| Crystal | Symmetry | Case | measured | Functional | Remark | Result |
|---|---|---|---|---|---|---|
| FeSi-type PdGa | - | - | a = 4.896 Å (cubic P2_13, single crystal, single-crystal X-ray diffraction) | r2SCAN meta-GGA | - | a 4.915 Å |
| zinc-blende BSb | - | - | - | r2SCAN+D3 | - | a 5.226 Å |
| hexagonal LaBr₃ | - | - | a = 7.965, c = 4.512 Å (diffraction) | HSE06 hybrid DFT | - | a 8.071 Å; lattice parameter c 4.501 Å |
| dimorphite (As₄S₃) | - | - | - | GGA-PBEsol | - | single-crystal elastic constant C33 10.9 GPa; single-crystal elastic constant C44 5.9 GPa; single-crystal elastic constant C66 5.1 GPa |
| brunogeierite (Fe₂GeO₄) | - | - | - | vdW-DF-cx | - | net magnetization 1.14 μ_B/atom |
| linnaeite (Co₃S₄) | - | - | formation enthalpy -358.99 kJ/mol (298 K) | r2SCANh | - | ΔH_f -0.60 eV/atom |
| Co1 P1 | Pnma | - | - | GGA-PBE | - | single-crystal elastic constant C33 322 GPa; single-crystal elastic constant C44 114 GPa; single-crystal elastic constant C66 115 GPa |
| rock-salt RbBr | Fm-3m | on the r2SCAN+rVV10 structure | band gap 7.2 eV (rock salt, mostly low-temperature values) | HISS | - | computed smallest direct band-gap energy E_g,dir 6.06 eV |
| cubic Laves phase LaRu₂ | - | - | - | r2SCAN0 | - | m_spin(La) 0.30 Bohr magnetons; m_spin(Ru) 1.45 Bohr magnetons |
| rhombohedral SbI3 | R-3 | - | formation enthalpy -100.4 kJ/mol (298 K) | vdW-DF-cx | - | ΔH_f -0.32 eV/atom |
| Ca1 Fe4 Sb12 | Im3̄ | - | - | AM05 | - | net magnetization 0.11 μ_B/atom |
| H2 Mg7 O16 Si4 | C2 | - | - | HSE06+D3 | - | ΔH_f -2.79 eV/atom |
| Ca3Ga3TaSi2O14 | P321 | - | - | r2SCAN, corrected for spin-orbit coupling | - | ΔH_f -2.91 eV/atom |
| chalcopyrite CdSiAs₂ | - | - | a = 5.884, c = 10.882 Å (chalcopyrite, 298 K) | HSE06 hybrid DFT | - | a 5.911 Å; lattice parameter c 10.978 Å |
| gamma-CuBr | F4̄3m | - | formation enthalpy -104.6 kJ/mol (298 K) | optB86b-vdW | - | ΔH_f -0.22 eV/atom |
| Ca1 O6 Sr2 W1 | P2₁/c | - | volume 13.84 Å³/atom (293 K, diffraction) | r2SCAN0 | - | cell volume per atom 13.7 Å³ per atom |
| vacancy-ordered double perovskite Cs₂SnBr₆ | - | - | - | MS2 | - | ΔH_f -1.34 eV/atom |
| rock-salt LaS | Fm-3m | - | - | LAK | - | aggregate shear modulus 38.3 GPa; tensile modulus (isotropic) 98.9 GPa; Poisson coefficient ν in the isotropic approximation 0.290; single-crystal elastic constant C11 180 GPa; single-crystal elastic constant C12 27.3 GPa; single-crystal elastic constant C13 27.3 GPa |
| marcasite-type RuSb₂ | - | - | volume 21.05 Å³/atom (diffraction) | SCAN | - | cell volume per atom 21.2 Å³ per atom |
| hexagonal Laves phase CaMg₂ | - | - | a = 6.23 Å (hP12) | HSE06 hybrid DFT | - | a 6.220 Å; lattice parameter c 10.211 Å |
| B19 TiPt | - | - | - | GGA-PBEsol | - | ΔH_f -0.94 eV/atom |
| calcium ferrite-type SrIn₂O₄ | - | - | - | r2SCAN+rVV10 | - | ΔH_f -2.31 eV/atom |
| F4 Li1 Lu1 | I4₁/a | - | - | r2SCANh | - | ΔH_f -4.05 eV/atom |
| Na2Ga2GeS6 | Fdd2 | - | volume 23.31 Å³/atom (293 K, diffraction) | B3LYP | - | cell volume per atom 25.2 Å³ per atom |
| cubic CdF₂ | - | - | electronic permittivity 2.4 (fluorite) | GGA-PBEsol | - | clamped-ion dielectric permittivity ε(∞) 2.91 |
| Ga1 P1 | - | - | volume 20.24 Å³/atom (diffraction) | RPBE | - | cell volume per atom 21.4 Å³ per atom |
| FeAl₂O₄ spinel | - | - | formation enthalpy -1975 kJ/mol (cubic) | PBE0 | - | ΔH_f -2.73 eV/atom |
| α-SnO | - | - | volume 17.48 Å³/atom (diffraction) | revPBE+D3 | - | cell volume per atom 17.2 Å³ per atom |
| tetragonal SrWO₄ | - | - | - | LAK | - | cell volume per atom 14.9 Å³ per atom |
| In4Te3 | Pnnm | - | formation enthalpy -235.5 kJ/mol (powder, 298.15 K, bomb calorimetry of the reaction with Te to InTe) | vdW-DF3-opt2 | - | ΔH_f -0.27 eV/atom |
| C15 HfMo₂ | - | - | volume 17.97 Å³/atom (diffraction) | B3LYP | - | cell volume per atom 18.3 Å³ per atom |
| F5 Mo1 | C2/m | - | formation enthalpy -1387 kJ/mol (alkaline hydrolysis calorimetry) | HSEsol | it relaxed far from the starting structure | ΔH_f -2.58 eV/atom |